At the r²SCAN level, TbFeGe2 (P21/m) shows a cell volume per atom of 18.3 Å³/atom.

According to r²SCAN, NaWO2(PO4) (#14) has a cell volume per atom of 12.7 Å³/atom. Experimentally, it has a volume of 12.79 Å³/atom (diffraction).

At the r²SCAN+rVV10 level, Cu3PdBr8 (#12) shows a cell volume per atom of 25.7 Å³/atom.

At the r²SCAN level, Ag4HfF10 (#87) shows a cell volume per atom of 13.4 Å³/atom.

At the r²SCAN+U+rVV10 level, KBiVBr6 (#163) shows a cell volume per atom of 33.7 Å³/atom.

At the r²SCAN+rVV10 level, GaBi (#12) shows a cell volume per atom of 26.4 Å³/atom.

According to r²SCAN, Bi4TaO8Cl (#123) has a cell volume per atom of 15.1 Å³/atom. Experiment gives Bi4TaO8Cl (Pna21) a volume of 15.40 Å³/atom (diffraction).

According to r²SCAN+rVV10, K2NpBr6 (#162) has a cell volume per atom of 38.5 Å³/atom.

According to r²SCAN+rVV10, USnSe4 (#12) has a cell volume per atom of 28.5 Å³/atom.

At the r²SCAN level, ScFe2Ga (#51) shows a cell volume per atom of 15.4 Å³/atom.

According to r²SCAN+U+rVV10, K3Mn2Br5Cl2 (#139) has a cell volume per atom of 30.2 Å³/atom.

According to r²SCAN, Ag2GeF6 (#14) has a cell volume per atom of 13.3 Å³/atom.